First-principles data

DFT-r2SCAN predicts that C15 MgZn₂ (space group Fd-3m) has a shear modulus of 47.4 GPa, an elastic modulus (E) of 117 GPa, a Poisson's ratio of 0.24, a crystallographic density Dx of 5.34 g/cm3, an incompressibility K of 74.2 GPa and a universal anisotropic index of 0.28. Experiment gives MgZn2 (P63/mmc) a shear modulus of 32.6 GPa (single crystal, Hill average of measured single-crystal elastic constants), a Poisson's ratio of 0.27 (single crystal, from measured single-crystal elastic constants) and a bulk modulus of 60.2 GPa (single crystal, Hill average of measured single-crystal elastic constants). Experiment gives MgZn2 (η', distorted Ni2In (B8_2) type, P21/m) a density of 4.34 g/cm³ (density from lattice constants, precipitate in Al-Zn-Mg alloy, electron diffraction). Experiment gives MgZn2 (hexagonal Laves, P63/mmc) a Young's modulus of 68.65 GPa (polycrystal). DFT-r2SCAN gives rubidium palladium sulfide (RbPd₂S₃) (space group R-3m) a Rb 4p orbital occupancy per atom of 6.0, an occupied Rb 4p band centre relative to the VBM of -10.80 eV, a Pd 4d orbital occupancy per atom of 8.8, an occupied Pd 4d band centre relative to the VBM of -2.51 eV, a S 3p orbital occupancy per atom of 4.6 and an occupied S 3p band centre relative to the VBM of -2.60 eV. DFT-r2SCAN gives FeCo3 (space group P21/m) a magnetisation μ0M of 2.24 T and a Fermi-level spin polarization of -67 %. DFT-HSE06 gives Li2SrNpBr8 (space group P-1) a theoretical min. direct gap of 2.91 eV.